Simulation summary

Task: estimate the HSEsol result for BaLa2In2S7 (space group Pbam).
Answer: length of lattice vector a 11.506 Å, unit-cell parameter b 12.310 Å and lattice constant c 4.041 Å

Q: What does r2SCAN give for Ag2MoI4O14 (space group C2/c)?
A: The length of lattice vector a is 12.571 Å, the unit-cell parameter b is 5.702 Å, the lattice constant c is 17.516 Å and the unit cell parameter beta is 99.07 deg.

Q: What does HSE06, corrected for spin-orbit coupling give for Bi2Mo3O12 (space group P21/c)?
A: The formation enthalpy is -1.7 eV/atom.

Q: What does r2SCAN+rVV10 give for inverse spinel NiFe2O4 (space group Imma)?
A: The formation enthalpy is -1.6 eV/atom.
Measurements on NiFe2O4 (Fd-3m) find a formation enthalpy of -1081.1 kJ/mol.

Q: What does G0W0 from HSE06 give for rhombohedral SbI3 (space group R-3) (r2SCAN+rVV10 optimized structure)?
A: The calculated Eg is 3.1 eV.
Experimentally, it has a band gap of 2.3 eV.

Task: estimate the vdW-DF2 result for rutile CrO2 (space group P4_2/mnm).
Answer: spin magnetic moment μS on the chromium atom 1.78 μ_B

Task: estimate the rVV10 result for ZnTe.
Answer: TO phonon frequency at Γ 167 cm^-1
As measured, it has a zone-centre TO phonon of 179 cm⁻¹ (zincblende, 298 K, Raman scattering).

Q: What does PBEsol, Reuss's bound at 300 K, on the crystal relaxed again in that give for NaCl?
A: The B0 is 22 GPa.
When it is measured, the bulk modulus is 24 GPa (300 K).

Task: estimate the r2SCAN+rVV10, Reuss's bound, as under hydrostatic pressure result for huntite-type GdFe3(BO3)4.
Answer: B0 175 GPa

Task: estimate the optB86b-vdW result for corundum-type Ti2O3 (space group R-3c).
Answer: longitudinal wave velocity vl 8.62 km s⁻¹, S-wave velocity VS 4.38 km s⁻¹ and Debye characteristic temperature 671 K
As measured, Ti2O3 (R-3c) has a longitudinal speed of sound of 8.535 km/s (α-Al2O3 type, 296 K, Hill average of single-crystal constants, ultrasonic pulse), a transverse speed of sound of 4.529 km/s (α-Al2O3 type, 300 K, Hill average of single-crystal constants, ultrasonic pulse) and a Debye temperature of 674 K (calorimetric, specific heat).

Q: What does vdW-DF3-opt2 give for WCl4 (space group C2/m)?
A: The formation enthalpy is -1.1 eV/atom.
In the lab, it shows a formation enthalpy of -443.1 kJ/mol (298 K).

Q: What does r2SCAN give for CaTe2O5 (space group P2_1/c)?
A: The crystal cohesive energy is 4.36 eV/atom.

Task: estimate the BEEF-vdW result for NaCl-type AgF.
Answer: formation enthalpy -1.1 eV/atom
As measured, AgF (Fm-3m) has a formation enthalpy of -48.5 kcal/mol, or -1.05 eV/atom (NaCl type, 298 K).

Task: estimate the HSE06 result for orthorhombic LaGaO3 (space group Pnma).
Answer: B0 178 GPa
In experiments on LaGaO3 (Pnma), the bulk modulus is 165 GPa (second-order Birch-Murnaghan fit to published V-P data).

Task: estimate the r2SCAN+D4 result for LuN (space group Fm-3m).
Answer: cell volume per atom 13 Å³ per atom
When it is measured, the volume is 13.53 Å³/atom (diffraction).

Q: What does PBE+U give for ZnMn2O4 (space group I4_1/amd) (remark: in its own antiferromagnetic order)?
A: The net magnetic moment μ is 0.0 Bohr magnetons per atom.

Q: What does AM05 give for KEuSiS4 (space group P2_1)?
A: The cell volume per atom is 26 Å³ per atom.
Measurements on KEuSiS4 (P21) find a volume of 24.64 Å³/atom (170 K, diffraction).

Task: estimate the rVV10 result for CaBi2 (space group Cmcm).
Answer: length of lattice vector a 4.791 Å, unit-cell parameter b 17.364 Å and lattice constant c 4.608 Å
Measurements on it find a = 4.696, b = 17.081, c = 4.611 Å (orthorhombic ZrSi2 type, 300 K, powder XRD, on the paper's own axes).

Q: What does rev-vdW-DF2 give for bcc Fe (space group Im-3m)?
A: The longitudinal wave velocity vl is 6.31 km s⁻¹, the S-wave velocity VS is 3.32 km s⁻¹ and the Debye characteristic temperature is 494 K.
Measurements on Fe (Im-3m) find a longitudinal speed of sound of 5960 m/s (298 K, Armco iron), a transverse speed of sound of 3225 m/s, or 3.225 km/s (polycrystal, soft iron) and a Debye temperature of 470 K (α, bulk).

Q: What does PBE0 give for Li2In2GeS6 (space group Cc)?
A: The calculated Eg is 3.9 eV.
Experiment gives it a band gap of 3.45 eV.

Q: What does HSE06 give for B1 CsH?
A: The cell volume per atom is 33 Å³ per atom.
In experiments on it, the volume is 32.40 Å³/atom (diffraction).

Q: What does vdW-DF-cx give for LBO (LiB3O5)?
A: The formation enthalpy is -2.5 eV/atom.
In the lab, it shows a formation enthalpy of -2335.9 kJ/mol (orthorhombic, 298 K).

Q: What does HISS give for Nd2Te3 (space group Pnma) (r2SCAN+rVV10 optimized structure) (remark: 4f levels left out)?
A: The calculated Eg is 0.6 eV.
Experimentally, Nd2Te3 (phase not stated) has a band gap of 0.8 eV.

Task: estimate the BEEF-vdW result for MnPt (space group P4/mmm) (remark: in its own antiferromagnetic order).
Answer: net magnetic moment μ 0.0 Bohr magnetons per atom

Q: What does rVV10 give for BaMgF4 (space group Cmc21)?
A: The elastic tensor component C33 is 97.1 GPa, the elastic tensor component C44 is 23.5 GPa and the elastic tensor component C66 is 31.1 GPa.

Task: estimate the BEEF-vdW result for CeNi2Al3 (space group P6/mmm).
Answer: length of lattice vector a 5.304 Å and lattice constant c 4.056 Å
Experiment gives it a = 5.28, c = 4.04 Å (CaCu5 type superstructure).

Q: What does optB86b-vdW give for MgCu2-type GdAl2?
A: The length of lattice vector a is 7.876 Å.
As measured, it has a = 7.9 Å (powder).

Task: estimate the LAK result for CsCl-type RuGa.
Answer: cell volume per atom 14 Å³ per atom
Experiment gives RuGa (Pm-3m) a volume of 13.64 Å³/atom (diffraction).

Task: estimate the MACE-MPA-0 (a learned potential that was trained on PBE), at its own relaxed structure and not DFT's result for USi3 (space group Pm-3m).
Answer: formation enthalpy -0.4 eV/atom
In the lab, it shows a formation enthalpy of -130.5 kJ/mol, or -0.3381 eV/atom (cubic, 298 K).

Q: What does vdW-DF2 give for C15 ZrMo2?
A: The net magnetic moment μ is 0.0 Bohr magnetons per atom.

Q: What does AM05 give for Fe2GeO4 (space group Fd-3m)?
A: The cell volume per atom is 10 Å³ per atom.
As measured, Fe2GeO4 (Fd-3m) has a volume of 10.63 Å³/atom (diffraction).

Q: What does optB86b-vdW give for δ-MoN (space group P6_3mc)?
A: The net magnetic moment μ is 0.0 Bohr magnetons per atom.